Q: What does PET-MAD-S 1.6 (machine-learned potential) give for stannite Cu₂HgSnTe₄?
A: The volume is 30.4 Å³/atom.

Task: estimate the HISS result for MgHg3SeTe3 (R3m) (-0.8% biaxial strain in the (0001) plane).
Answer: volume 32.5 Å³/atom

Task: estimate the r2SCAN meta-GGA result for orthorhombic ordered Sr₂As₀.₅P₀.₅ (Cmcm).
Answer: volume 32.0 Å³/atom

Q: What does DFT (PBEsol) give for monoclinic RbK₂TlBr₄ (P2/m) ((001) biaxial strain, ε = +3.6%)?
A: The volume is 37.2 Å³/atom.

Q: What does r2SCAN+D3(BJ) give for monoclinic ordered Sr₀.₅Ca₀.₅I₂ (P2/m) ((100) biaxial strain, ε = +2%)?
A: The volume is 44.1 Å³/atom.

When Ga2S3 (Cc) at ambient pressure is measured, the volume is 21.34 Å³/atom (294 K, diffraction).
Task: estimate the DFT (PBEsol) result for alpha′-Ga₂S₃ (Cc) (under 4 GPa pressure).
Answer: volume 19.5 Å³/atom

Q: What does HSE06 hybrid DFT give for ZrMoN (P4/nmm) (at 4 GPa)?
A: The volume is 13.1 Å³/atom.

Experimentally, KH (Fm-3m) has a volume of 23.15 Å³/atom (diffraction).
Q: What does DFT-LDA give for KH (R3m)?
A: The volume is 20.4 Å³/atom.

Task: estimate the DFT (PBEsol) result for rhombohedral Ga₇P₄As₃ (R3m).
Answer: volume 21.2 Å³/atom

Q: What does optB88-vdW give for trigonal ZrWSe₂Te₂ (P3m1)?
A: The volume is 26.4 Å³/atom.

Task: estimate the r2SCAN meta-GGA result for Co2NiGa3 (P4/mmm).
Answer: volume 11.7 Å³/atom

Q: What does PET-MAD-S 1.6 (machine-learned potential) give for Hf4RhPd (P4/mmm)?
A: The volume is 19.0 Å³/atom.

Task: estimate the DFT (PBEsol) result for TiSiO4 (F-43m) (-1.5% biaxial strain in the (001) plane).
Answer: volume 20.4 Å³/atom

Task: estimate the HISS result for monoclinic CaInAlCl₄F₂ (C2).
Answer: volume 25.3 Å³/atom

Task: estimate the PET-OMAD-S (machine-learned potential) result for hexagonal TiW₃CN₃ (P6̄m2).
Answer: volume 9.9 Å³/atom

Task: estimate the MACE-MPA-0 (machine-learned potential) result for cubic Si₄C₃Ge (P4̄3m) (under 8 GPa pressure).
Answer: volume 12.3 Å³/atom

Task: estimate the DFT (PBEsol) result for monoclinic AgZnAlS₃ (Cm).
Answer: volume 20.2 Å³/atom

As measured, WO3 (P21/c) has a volume of 13.22 Å³/atom (diffraction).
Q: What does HSE06 hybrid DFT give for β-WO₃ (Pbcn)?
A: The volume is 13.8 Å³/atom.

Task: estimate the WC result for K4Na2PSb (P-6m2).
Answer: volume 33.4 Å³/atom

Q: What does r2SCAN meta-GGA give for trigonal LiYSe₂ (P3m1)?
A: The volume is 25.3 Å³/atom.

Experiment gives unstrained Li2O (Fm-3m) a volume of 8.23 Å³/atom (diffraction).
Task: estimate the PET-OMAD-S (machine-learned potential) result for antifluorite Li₂O (+0.8% uniaxial deformation along [110]).
Answer: volume 8.0 Å³/atom

Task: estimate the r2SCAN meta-GGA result for monoclinic Ba₆S₅Te (C2/m).
Answer: volume 34.9 Å³/atom

Q: What does WC give for monoclinic Sr₂CaSnSe₄ (P2/m)?
A: The volume is 28.1 Å³/atom.

Task: estimate the r2SCAN meta-GGA result for BaIrRhB2 (F222).
Answer: volume 17.6 Å³/atom